{"formula": "Co2AlGa2", "sg": "P-3m1", "xc": "LDA", "average volume per atom [A^3/atom]": 13}
{"formula": "InGaSb2", "sg": "P-4m2", "case": "3 + 3 superlattice", "xc": "PET-OMAD-S+D3(BJ) (machine-learned potential)", "average volume per atom [A^3/atom]": 30}
{"formula": "rutile SnO2", "case": "+2% (100) biaxial strain", "xc": "PET-OMAD-S+D3(BJ) (machine-learned potential)", "average volume per atom [A^3/atom]": 12, "experimental value": "unstrained SnO2 (P42/mnm): volume 11.92 Å³/atom (diffraction)"}
{"formula": "NbNi6Ge", "sg": "P-6m2", "xc": "GGA-PBEsol", "average volume per atom [A^3/atom]": 11}
{"formula": "In2HfZn3", "sg": "P4/mmm", "xc": "r²SCAN+SOC", "average volume per atom [A^3/atom]": 19}
{"formula": "SrAuAs", "sg": "P63/mmc", "xc": "GGA-PBEsol", "average volume per atom [A^3/atom]": 24}
{"formula": "Nb5Ni", "sg": "Cmmm", "case": "at 5 GPa", "xc": "r²SCAN", "average volume per atom [A^3/atom]": 16, "experimental value": "Nb5Ni (Fd-3m) at ambient pressure: volume 16.44 Å³/atom (diffraction)"}
{"formula": "Pb3MgSe4", "sg": "P4/mmm", "xc": "MS-B86bl", "average volume per atom [A^3/atom]": 28}